First-principles data

When ordered Zr0.5Ti0.5Si in Pmc21, no. 26 (-1% uniaxial deformation along [100]) is calculated with CHGNet 0.3.0 (machine-learned potential), the mean atomic volume is 16.5 Å³ per atom.
We ran PET-OMat-S (machine-learned potential) on HfTa4C2N3 in R3m (at 8 GPa) and found that its mean atomic volume is 10.9 Å³ per atom.
When Ag is calculated with EAM (force field), the mean atomic volume is 17.1 Å³ per atom. In the lab, it shows a volume of 16.87 Å³/atom (diffraction).
When Bi2RuFeO6 in C2/m, no. 12 (P = 3 GPa) is calculated with DFT (PBEsol) (remark: doubtful), the mean atomic volume is 11.8 Å³ per atom.
We ran WC on Ca2LaSiP in P4mm, no. 99 and found that its mean atomic volume is 31.4 Å³ per atom.
When Cd3BeS2Se2 in P3m1, no. 156 is calculated with RPBE, the mean atomic volume is 25.3 Å³ per atom.
When LaRu3Si2 in P6/mmm, no. 191 (initial symmetry P6/mmm) is calculated with SevenNet-0 (machine-learned potential), the mean atomic volume is 16.9 Å³ per atom. In experiments on LaRu3Si2 (P63/m), the volume is 16.55 Å³/atom (diffraction).
We ran DFT (PBE) on PdAuAgBi in R-3m (at 5 GPa) and found that its mean atomic volume is 18.9 Å³ per atom.
When TaVO4 in Cmmm, no. 65 is calculated with SevenNet-l3i5 (machine-learned potential), the mean atomic volume is 11.5 Å³ per atom.
We ran DFT (PBE) on ZrSiO4 in Pmc21 and found that its mean atomic volume is 11.1 Å³ per atom. In experiments on ZrSiO4 (I41/amd), the volume is 10.90 Å³/atom (diffraction).
We ran DFT (PBE) on In3BN4 in Pm, no. 6 and found that its mean atomic volume is 13.3 Å³ per atom.
When PrFe4P12 in Im-3 is calculated with DFT (PBE), the mean atomic volume is 14.0 Å³ per atom. Experiment gives it a volume of 14.03 Å³/atom (diffraction).
When ordered PbTe0.5S0.5 in P4/mmm, no. 123 is calculated with DFT (PBEsol), the mean atomic volume is 29.9 Å³ per atom.
We ran optB88-vdW on WO2 in P63/mmc, no. 194 and found that its mean atomic volume is 11.4 Å³ per atom. As measured, WO2 (P21/c) has a volume of 11.09 Å³/atom (diffraction).
When ordered In0.5Ga0.5As0.5Sb0.5 in Pmm2, no. 25 (ε_biax = +0.75% in the (010) plane) is calculated with DFT (PBEsol), the mean atomic volume is 28.7 Å³ per atom.
We ran MACE-MPA-0 (machine-learned potential) on Ru2RhNi in P2/m, no. 10 (P = 5 GPa) and found that its mean atomic volume is 13.2 Å³ per atom.
When Bi2Te3 in R-3m, no. 166 (ε_biax = -1.5% in the (0001) plane) is calculated with PET-OMAD-S+D3(BJ) (machine-learned potential), the mean atomic volume is 31.1 Å³ per atom. As measured, unstrained Bi2Te3 (R-3m) has a volume of 33.95 Å³/atom (diffraction).
When RuCo3Ge2Si2 in Cm, no. 8 is calculated with DFT (PBE), the mean atomic volume is 13.3 Å³ per atom.
We ran MACE-MPA-0 (machine-learned potential) on CaFeF4 in I4/mcm, no. 140 (ε_biax = -2.4% in the (001) plane) and found that its mean atomic volume is 12.8 Å³ per atom.
When Zn2VAsO7 in C2/m, no. 12 (ordered C2/m structure with 0% unlike-atom pairs) is calculated with DFT (PBEsol), the mean atomic volume is 12.0 Å³ per atom.
We ran GFN1-xTB (tight binding) on Ga3PAs2 in Pmm2, no. 25 and found that its mean atomic volume is 23.5 Å³ per atom.
When Cs2LiInI6 in P4/mmm is calculated with CHGNet 0.3.0 (machine-learned potential), the mean atomic volume is 45.9 Å³ per atom.
We ran SevenNet-0 (machine-learned potential) on Ba3TaTi2O9 in P4/mmm, no. 123 (P = 9 GPa) and found that its mean atomic volume is 12.9 Å³ per atom.
We ran PBE+D3 on ZnSiN2 in P3m1, no. 156 and found that its mean atomic volume is 10.6 Å³ per atom.